hexagonal perovskite Ta4Ba5O15, -1.6% uniaxial deformation along [1-100] | DFT-r2SCAN | lowest optical phonon at the zone centre (negative if imaginary): 64.88 cm⁻¹
double perovskite Ba2MgWO6 (space group Fm-3m) | DFT-PBEsol | formation energy: -2.9 eV per atom
monoclinic CdAg2GeSe2Te2 (space group C2) | DFT-r2SCAN | lattice constant a: 13.77 Å | lattice constant b: 6.133 Å | lattice constant c: 6.107 Å | density: 5.793 g/cm³ | mean distance to the nearest neighbour: 2.549 Å | β of the conventional cell: 115.2 °
orthorhombic InCd2NaSe2S2 (space group Fmm2) | DFT-PBEsol | formation energy: -0.7 eV per atom
hexagonal AlTaCd2B8 (space group P6/mmm) | rev-vdW-DF2 | formation energy: 0.0 eV per atom
NiAs-type AlAs | DFT-r2SCAN | volume: 18 Å³ per atom; vs lab value: AlAs (F-43m): volume = 22.67 Å³/atom (diffraction)
trigonal LuBaO6I (space group P312), under biaxial strain of +2% in the (0001) plane | DFT-PBEsol | energy relative to the unstrained cell: 8.452 meV/atom | mean in-plane stress, positive in tension: 4.119 GPa
Au2ZnSnS3Se (space group P1) | DFT-HSE06 | calculated smallest direct gap: 2.258 eV | hole mass (harmonic mean over directions): 0.739 m_e
cubic Ga7Cu (space group Fm-3m), with the lattice vectors of AgGa7 | DFT-HSE06 (remark: without LO-TO splitting) | highest zone-center phonon: 160 cm⁻¹
trigonal BeSrSbH (space group P3m1) | DFT (LDA) | bulk modulus: 58 GPa
orthorhombic SnHf2GeO8 (space group C222) | r²SCAN+D3(BJ) | static dielectric constant: 11
tetragonal Fr5HF4 (space group I4/m) | mBEEF | electron effective mass: 0.63 electron masses
rhombohedral Ag3LiNa2C6 (space group R32), +0.75% uniaxial deformation along [11-20] | DD-RSH-CAM | calculated smallest direct gap: 4.794 eV
cubic InLiRb2F6 (space group Fm-3m) | DFT-r2SCAN | lowest optical phonon at the zone centre (negative if imaginary): 98.68 cm⁻¹ | mean electronic relative permittivity: 2.199 | long-wavelength refractive index (mean over directions): 1.483 | birefringence (extraordinary less ordinary index): 0.000
orthorhombic TaSi2 (space group Cmcm), with the lattice vectors of ZrSi2 | DFT-PBEsol (remark: without LO-TO splitting) | highest zone-center phonon: 361 cm⁻¹
monoclinic Cd2SrBa3S6 (space group Cm) | DFT-r2SCAN | electron effective mass: 0.32 electron masses
rhombohedral VSr3PO8 (space group R3m) | DFT-HSE06 | calculated band gap: 5.6 eV
tetragonal CoKO2 (space group P4/nmm), (001) in-plane biaxial strain of +2%, no out-of-plane cell relaxation | DFT-r2SCAN (remark: not the ground state) | magnetic moment: 1.0 μB per atom
orthorhombic AlGa3BP5 (space group Imm2) | PET-MAD-S 1.6 (machine-learned potential) | bulk modulus: 92 GPa
rhombohedral KFrF2 (space group R-3m) | DFT-HSE06 | calculated smallest direct gap: 7.067 eV
Mg2V2IBr7 (space group Cm) | r²SCAN+D3(BJ) (remark: not the ground state; doubtful) | electron effective mass: 2.66 electron masses
wurtzite GaN (space group P63mc), -2% biaxial strain in the (10-10) plane | DFT-PBEsol | volume: 11 Å³ per atom; vs lab value: unstrained GaN (P63mc): volume = 11.52 Å³/atom (diffraction)
Ba2OsBiO6 (space group R-3), +1.5% uniaxial strain along [1-100], other dimensions held | B3LYP (remark: not the ground state) | calculated band gap: 2.3 eV
tetragonal CaSr2O2ClBr (space group I4mm) | MACE-MPA-0 (machine-learned potential) | elastic constant C44: 10.05 GPa | Poisson's ratio (Hill average): 0.294 | longitudinal speed of sound in a polycrystal: 4.531 km/s | transverse speed of sound in a polycrystal: 2.446 km/s | elastic Debye temperature: 291.0 K
orthorhombic In5Al3 (space group Amm2) | DFT-PBEsol | volume: 22 Å³ per atom
ZrAu4 (space group I4/m) | BEEF-vdW | density of states within about 0.4 eV of the Fermi level: 0.468 states/eV per atom
Cu4SnGeS6 (space group Cm), +2% biaxial strain in the (100) plane | DFT-PBEsol | energy relative to the unstrained cell: 7.084 meV/atom | mean in-plane stress, positive in tension: 2.973 GPa
tetragonal InCaSr2N3 (space group P4/mmm) | rVV10 (remark: doubtful: it includes the strain energy of another functional's geometry) | formation energy: -0.6 eV per atom
stranskiite (Zn2CuAs2O8) | PBEsol+DMFT | largest lasting moment of a d shell in the paramagnet: 0.860 μB | largest instantaneous moment of a d shell: 0.940 μB
rhombohedral In4Cu2Ni (space group R-3m), under biaxial strain of +1% in the (0001) plane | DFT-r2SCAN | strain normal to the (0001) plane: -1.202 %
La2Br4ICl (space group Amm2) | MS1 | calculated smallest direct gap: 3.050 eV
Hf3ZrO8 (space group P-4m2), -1.5% biaxial strain in the (100) plane | DFT (LDA) | calculated band gap: 4.1 eV